At the r²SCAN level, ScGa2N3 [Imm2, No. 44] shows a calculated density of 5.072 g/cm³, an average distance from each atom to its closest neighbor of 1.972 angstrom, an a of 3.264 angstrom, a cell parameter along the b axis of 9.848 angstrom, a c of 4.612 angstrom and an average of the 4 shortest interatomic distances from the Ga site of 1.963 angstrom.
According to PBEsol, Nb5Cr [Cmmm, No. 65] has a bulk modulus B_0 of 189 GPa.
According to PBEsol, ordered Sn0.25Si0.25Ge0.5 [P3m1, No. 156] (at 3 GPa) has a cell volume per atom of 23.7 A^3/atom.
According to vdW-DF3-opt2, CdHg2Zn2Se5 [R3m, No. 160] has a cell volume per atom of 26.8 A^3/atom.
According to PBEsol, NbAsP [C2/m, No. 12] (+2.4% shear strain between [001] and [010]) (remark: without LO-TO splitting) has a highest optical phonon frequency at Γ of 376 cm^-1.
At the GW (G0W0@r2SCAN) level, CaO2 [C2/c, No. 15] (-3% biaxial strain in the (001) plane) shows a calculated smallest valence-to-conduction band gap at the same k-point of 6.237 eV.
At the HSE06 level, SrTiNiAs2 [I-4m2] (remark: without LO-TO splitting) shows a highest optical phonon frequency at Γ of 318 cm^-1.
According to HSE06, IrPt2Al2 [P-3m1, No. 164] has a bulk modulus B_0 of 205 GPa.
According to r2SCAN+rVV10, W3Se4Te2 [P-3m1, No. 164] has a cell volume per atom of 22.4 A^3/atom.
At the PET-OMat-S (machine-learned potential) level, Ta6GaSb [Pm-3] shows an isotropic aggregate V_P of 4.097 km s⁻¹, a transverse sound velocity v_t of the polycrystalline aggregate of 1.813 km s⁻¹ and a Debye temperature from elastic constants of 231.9 K.
At the PBEsol level, GaAsO4 [C2221] shows a Voigt–Reuss–Hill shear modulus of 19.01 GPa, a Young's modulus E in the Hill approximation of 41.05 GPa, a Poisson's ratio (Hill) of 0.080, an isotropic aggregate V_P of 3.292 km s⁻¹ and a transverse sound velocity v_t of the polycrystalline aggregate of 2.225 km s⁻¹.
According to r²SCAN, BiCuSeTe [R-3m] has a formation energy per atom of -0.21 eV atom⁻¹.
According to OFR2, Pd4Se [P-421c, No. 114] (+3.6% uniaxial strain along [001]) has a N(E) within ~0.2 eV of E_F of 0.474 states/eV per atom, a total energy per atom referenced to zero strain of 3.816 meV/atom and a uniaxial tensile stress (negative in compression) of 2.117 GPa.
According to LAK, BeZn2Se2Te [P3m1, No. 156] has a cell volume per atom of 23.6 A^3/atom.
According to r2SCANh, ZnSe [P3m1, No. 156] (+3% biaxial strain in the (0001) plane) has a calculated energy gap of 2.18 eV. Measurements on unstrained ZnSe (F-43m) find a band gap of 2.82 eV.
At the SG4 level, Cs2CaMgI2Br4 [I4/mmm] shows a mean clamped-ion dielectric constant of 3.416, a long-wavelength refractive index n_∞ averaged over polarisation directions of 1.848 and an optical anisotropy Δn (n_e − n_o) of 0.038.
At the SevenNet-l3i5 (machine-learned potential) level, LiNbO3-type ZnTiO3 [R3c] shows a cell volume per atom of 10.6 A^3/atom.
According to r²SCAN, NdCoSi3 [I4mm] has a formation energy per atom of -0.56 eV atom⁻¹.
At the LDA level, BiSb3S4Br4 [P1, No. 1] shows an effective mass of electrons of 0.28 m₀.
At the HSE06+D3 level, C2BiO3 [C2/m] (-2.4% biaxial strain in the (100) plane) shows an a of 10.30 angstrom, a cell parameter along the b axis of 7.718 angstrom, a c of 4.209 angstrom, a calculated density of 5.599 g/cm³, an average distance from each atom to its closest neighbor of 1.539 angstrom and a shortest Bi nearest-neighbour distance of 2.120 angstrom.
At the HISS level, LaYH4 [P4/mmm] (1 + 1 superlattice) shows a calculated energy gap of 0.00 eV.
According to PBEsol, SrMgZnGa2 [I-4m2, No. 119] (at 3 GPa) has a N(E) within ~0.2 eV of E_F of 0.406 states/eV per atom.
According to PBEsol, SrBaCu2As2 [P-3m1] has a N(E) within ~0.2 eV of E_F of 0.161 states/eV per atom, a Voigt–Reuss–Hill shear modulus of 40.47 GPa, a Young's modulus E in the Hill approximation of 99.81 GPa, a C11 of 134.1 GPa, a C12 of 34.16 GPa and a C13 of 37.39 GPa.
According to r²SCAN, Ba2BiTaO6 [C2/m, No. 12] has a cell volume per atom of 15.8 A^3/atom.